Calculated properties

Measurements on CsPbI3 (Pnma) find a volume of 44.39 Å³/atom (293 K, diffraction). black orthorhombic cesium lead triiodide was studied in PBEsol, where its volume equals 43.8 Å³ per atom.

Pt_Si in chalcopyrite zinc silicon phosphide in I-42d (substituted fraction x = 1/10) was studied in PBEsol, where its substitution energy equals 1.51 eV.

Within HSE06, ZnTiSiO5 in Cc is found to have a lattice constant a of 7.117 Å, a lattice constant b of 8.084 Å and a lattice constant c of 7.275 Å.

The (100) face of Ag3Sn in I4/mmm (film 4.2 angstroms in thickness) was studied in PBEsol (remark: doubtful: the k-mesh, or the interpolation on it, may be too coarse), where its work function equals 4.32 eV.

Within HSE06, a (001) film of MoRu6 (about 12 Å thick ({210} on the underlying cubic axes)) is found to have a density of states within about 0.2 eV of the Fermi level of 0.808 states/eV per atom.

Within HSE06, the (010) face of In3Ga2PAs4 in Cm (film 4.2 angstroms in thickness) is found to have a surface energy of 0.47 J/m².

The (110) surface of Sc2PdAg in P4/mmm (7.0 Å film) was studied in PBEsol, where its surface energy equals 1.29 J/m².

Neutral Mg_Ga (6-fold site) in MgNi6Ga8 in R-3 (simulation box of 30 atoms) was studied in SOGGA, where its density of states within about 0.4 eV of the Fermi level equals 0.359 states/eV per atom.

Neutral Nb_Au in Ta3Nb2Au in P4/mmm (simulation box of 24 atoms) was studied in LDA, where its density of states within about 0.4 eV of the Fermi level equals 0.942 states/eV per atom.

Neutral Vac_B (site 3 of 4) in GaB4P5 in R3m (40-atom cell, chemical potentials of the pure elements) was studied in LDA (remark: doubtful: it includes the strain energy of another functional's geometry), where its defect formation energy equals 3.27 eV.

Within PET-OMat-S (machine-learned potential), Y3MnAl3Si2 in P-62m (remark: not the ground state) is found to have a shear modulus (Hill average) of 64.52 GPa, a Young's modulus (Hill average) of 151.4 GPa, an elastic constant C11 of 147.4 GPa, an elastic constant C12 of 30.63 GPa, an elastic constant C13 of 50.58 GPa and an elastic constant C33 of 137.8 GPa.

Within r2SCAN-L, Cr2PtRh5 in Fmm2 (close pair) is found to have a density of states within about 0.4 eV of the Fermi level of 1.073 states/eV per atom, a spin polarisation near the Fermi level of 29.33 %, a net spin moment of the cell of 6.809 μB and a largest spin moment on one atom of 2.402 μB.

Neutral Vac_Sc (15-fold site) in Sc10As3Se3 in P31m (simulation box of 48 atoms) was studied in r2SCAN, where its density of states within about 0.4 eV of the Fermi level equals 0.698 states/eV per atom.

Within rev-vdW-DF2, the (010) surface of Ba6PtS5 in C2/m (13.4 Å film) is found to have an ionization potential of 4.02 eV.

Within GW (G0W0@HSE06), a two-dimensional crystal of SbSeCl in P6_3mc (3L) (remark: doubtful) is found to have a theoretical band gap of 0.89 eV.

The (110) face of Nb5Pd4Au in P4/mmm (film 5.9 angstroms in thickness) was studied in LDA (remark: doubtful: it includes the strain energy of another functional's geometry), where its surface energy equals 2.56 J/m².

Within HSE06, the (11-20) surface of ScMoO2 in R-3m (9.1 Å film) (remark: doubtful: it includes the strain energy of another functional's geometry) is found to have a surface energy of 0.20 J/m².

Within PBEsol, In_Pb in BaPbHf2O6 in Amm2 (substituted fraction x = 1/4) is found to have a theoretical gap between filled and empty levels of 0.417 eV.

Within HISS, neutral Te_i in CuHgInTe3 in Cm (simulation box of 36 atoms) is found to have a theoretical widest gap near the Fermi level of 0.943 eV and a theoretical gap between filled and empty levels of 0.943 eV.

Within r2SCAN, C_Ge (site 2 of 2) in germanium disulfide (GeS2) in Fdd2 (substituted fraction x = 1/12) is found to have a substitution energy of 3.08 eV.

Sb_Nb in a sheet of niobium oxide dibromide (NbOBr2) (substituted fraction x = 1/8) was studied in PBEsol, where its ionization potential equals 5.44 eV.

Within optB88-vdW, In_Ga in Sr3Ga2P4 in C2/c (substituted fraction x = 1/8) (remark: doubtful: it includes the strain energy of another functional's geometry) is found to have a substitution energy of 0.41 eV.

Within PBEsol, Ca2IrRhO6 in C2/m is found to have an energy of formation of -1.82 eV per atom.

A neutral Ga vacancy in YCu3Ga2 in Cmmm (36-atom cell) was studied in r2SCAN, where its mean outward shift of the defect site's first shell of neighbours equals -0.050 Å and its largest shift of a host atom equals 0.166 Å.